DFT results

Within MACE-MPA-0 (machine-learned potential), InScO3 (Cm) is found to have an atomic volume of 13.0 A^3/atom.
CdMgTe2 (Cm) was studied in PBE, where its atomic volume equals 35.4 A^3/atom.
Within PBEsol, Heusler GaMnCo2 (Fm-3m) (+1.5% [110] uniaxial strain) is found to have an atomic volume of 11.2 A^3/atom.
Within PBEsol, Cu3Au-type Cu3Pd ((001) in-plane biaxial strain of -3%) is found to have an atomic volume of 11.9 A^3/atom. When unstrained Cu3Pd (Pm-3m) is measured, the volume is 12.56 Å³/atom (diffraction).